Crystal & Symmetry & Case & Theory & Remark & Result & measured \\
\hline
CdHgMg$_{2}$Se$_{4}$ & Pmm2 & +4.5% shear deformation between [010] and [100] & PBE & without LO-TO splitting & highest-frequency Γ mode without LO–TO splitting 269 cm⁻¹ & - \\
nevskite (bismuth monoselenide) & - & under biaxial strain of +0.8% in the (0001) plane & GFN1-xTB (tight binding) & - & volume per atom 26.8 Å³/atom & unstrained BiSe (Fm-3m): volume 26.87 Å³/atom (diffraction) \\